DFT results

PBEsol run on cubic Cs2RbWCl6 (No. 225) finished: cell volume per atom = 31.7 Å3/atom
r2SCAN run on rhombohedral Ge5SSe2Te2 (No. 160) finished: cell volume per atom = 24.8 Å3/atom
PBEsol run on cubic Cu3AsS4 (No. 215), under 0.5 GPa pressure finished: cell volume per atom = 17.8 Å3/atom; vs lab value: Cu3AsS4 (Pmn21) at ambient pressure: volume 18.37 Å³/atom (diffraction)
PET-MAD-S 1.6 (machine-learned potential) run on akimotoite (MgSiO3) finished: cell volume per atom = 8.8 Å3/atom; vs lab value: volume 8.75 Å³/atom (diffraction)